- TiSiO4 (Cmmm), +1.5% biaxial strain in the (010) plane: MS2 computed energy gap 1.5 eV
- GeSi2O6 (C222), -0.75% uniaxial strain along [001]: PBE+D3(BJ) computed energy gap 4.5 eV
- BP, ultrathin sheet: r²SCAN computed energy gap 1.1 eV
- InGaY2N4 (P-42m), under biaxial strain of +0.75% in the (100) plane: PBE0@PBE computed energy gap 2.2 eV
- Mg4GeSiO8 (F-43m), on the lattice of Mg4PbSiO8: PBE0 computed energy gap 5.7 eV
- SnSSe (C2/m), -2.25% uniaxial strain along [010]: HSE06@PBE computed energy gap 1.3 eV [lab value: SnSSe (alloy, P-3m1): band gap = 1.59 eV (nanostructure, diffuse reflectance)]
- cubic perovskite RbZnF3 (Pm-3m): GW (G₀W₀@LDA) computed energy gap 7.6 eV
- SnHfS4 (P3m1): HSE06@PBE computed energy gap 1.9 eV
- NaAgO (R3m): HSE computed energy gap 0.0 eV
- Li2NiMn3O8 (R-3m): HSE (remark: not the ground state) computed energy gap 2.1 eV
- TaNbAsP (Imm2), +1% (100) biaxial strain, out-of-plane dimension fixed: LDA computed energy gap 0.0 eV
- SnGe2Se3 (Immm): HSE (remark: doubtful: the step to a band edge, which was taken from another method's bands, may not hold here) computed energy gap 0.0 eV
- Y2O3 (Pccn): PBE0@PBE computed energy gap 5.5 eV [lab value: Y2O3 (cubic, Ia-3): band gap = 5.6 eV]
- α-cristobalite GaPO4, -0.8% uniaxial strain parallel to [010]: B3LYP computed energy gap 6.8 eV [lab value: unstrained GaPO4 (P3121): band gap = 7.1 eV]
- GeCSi6 (Cm): r²SCAN computed energy gap 0.0 eV
- zinc-blende ZnS (F-43m), +2% biaxial strain in the (001) plane, other dimensions held: GGA-PBE computed energy gap 1.8 eV [lab value: unstrained ZnS (cubic, F-43m): band gap = 3.8 eV (single crystal)]
- Sb2Se3 (C2/m): LDA computed energy gap 0.0 eV [lab value: Sb2Se3 (orthorhombic, Pnma): band gap = 1.2 eV]
- AlBN2 (Cm), at 8 GPa: rev-vdW-DF2 computed energy gap 1.9 eV
- CoAuNi2Si4 (Pm), -3% (001) biaxial strain, out-of-plane dimension fixed: GGA-PBEsol computed energy gap 0.0 eV
- NiTiF6 (Fm-3m), in the NiZrF6 lattice: B3LYP computed energy gap 5.5 eV
- GeSi3 (Fmm2): GGA-PBE (remark: doubtful: the gap is so narrow that the bands may be crossed or inverted) computed energy gap 0.1 eV
- Cd2InVO6 (C2/m), -1% uniaxial strain parallel to [001]: LDA computed energy gap 1.1 eV
- SnO2 (P6_222): HSE06@PBE computed energy gap 3.5 eV [lab value: SnO2 (rutile, P42/mnm): band gap = 3.5 eV]
- ScGaO3 (R3c): r2SCANh computed energy gap 5.5 eV
- Mn3Co2O5 (R-3m): GGA-PBE computed energy gap 0.0 eV
- NbMoRhCo (Pmmm), at 7.5 GPa: PW91 computed energy gap 0.0 eV
- LaHfNO2 (Pmma), at 9 GPa: PBE0@PBE computed energy gap 3.2 eV [lab value: LaHfNO2 (Pnma) at ambient pressure: band gap = 3.35 eV]
- HfTi3N4 (P4/mmm), +3% (100) biaxial strain, out-of-plane dimension fixed: GGA-PBEsol computed energy gap 0.0 eV
- Ag5BiS4 (Cmc2_1): HSEsol computed energy gap 1.0 eV
- InGa3N4 (P3m1): GW (G₀W₀@PBE) computed energy gap 1.2 eV [lab value: InGa3N4 (alloy, P63mc): band gap = 2.55 eV (film, 105 nm, 295 K, optical transmission)]
- Cs2CdSnBr2Cl4 (I4/mmm): LAK computed energy gap 2.2 eV
- NaLaZr2O6 (Fm-3m): PBE0@PBE computed energy gap 5.4 eV